Compound  Symmetry  Case  Theory  Result  measured
Ga3PAs2  No. 71  constrained to the In3PAs2 lattice  DFT-HSE06  density of states within about 0.2 eV of the Fermi energy 0.532 states/eV per atom  -
perovskite TlMnF3  -  +2% [001] uniaxial strain, lateral dimensions fixed  DFT-PBEsol  highest spin magnetic moment among all atomic sites 4.485 Bohr magnetons; MCA energy (positive for easy-axis anisotropy) -0.001 meV/atom; magnetocrystalline anisotropy energy density (positive for an easy axis) -0.015 MJ/m³; orbital magnetic moment μL of the most magnetic species 0.000 Bohr magnetons; E_strain 1.412 meV/atom; uniaxial stress (tension positive) 2.123 GPa  unstrained TlMnF3 (Pm-3m): ordered moment = 4.9 μB (for Mn, neutron powder diffraction)
Nb3W3Mo2  No. 35  -  N12  density of states within about 0.2 eV of the Fermi energy 0.599 states/eV per atom  -
LaLuAl2O6  P-3m1  at 20 GPa  DD-RSH-CAM  computed bandgap energy 7.01 eV  -